DFT results

crystal; space group; system; theory; volume [Å³ per atom]; expt.
hexagonal CuAl; P-6m2; -; PET-OMAD-S (machine-learned potential); 13.2; CuAl (C2/m): volume = 14.03 Å³/atom (diffraction)
monoclinic InGaPAs; Cm; +3% biaxial strain in the (001) plane; DFT (PBE); 25.9; -
monoclinic Ge2BiSb3Te8; Cm; -; DFT (r2SCAN); 31.1; -
Sc4InN5; R-3m; -; DFT (LDA); 11.2; -
Ba2STe; R-3m; -1.5% biaxial strain in the (0001) plane; DFT (r2SCAN); 37.6; -
orthorhombic ordered Sr0.5Ca0.5H2; Pmn2_1; -; DFT (r2SCAN); 13.3; -
orthorhombic TiTaAl4; Amm2; -; DFT (PBE); 16.1; -
orthorhombic ordered Sn0.4Ge0.2Si0.4; Imm2; -1.2% uniaxial strain along [100]; PET-OMAD-S (machine-learned potential); 25.7; -